Simulation summary

Within SevenNet-l3i5 (machine-learned potential), AgZnGe (space group F-43m) (remark: without LO-TO splitting) is found to have a highest-frequency Γ mode without LO–TO splitting of 147 cm-1. Within TM, Ba2PtCu (space group Amm2) (remark: doubtful: it includes the strain energy of another functional's geometry) is found to have a formation energy per atom of -0.27 eV/atom. InAlAsSb (space group Pmm2) was studied in M06-SX, where its computed minimum vertical band gap equals 0.890 eV. When Be3N2 (Ia-3) is measured, the volume is 6.75 Å³/atom (diffraction). beta-beryllium nitride was studied in DFT-r2SCAN, where its cell volume per atom equals 6.8 Å³ per atom.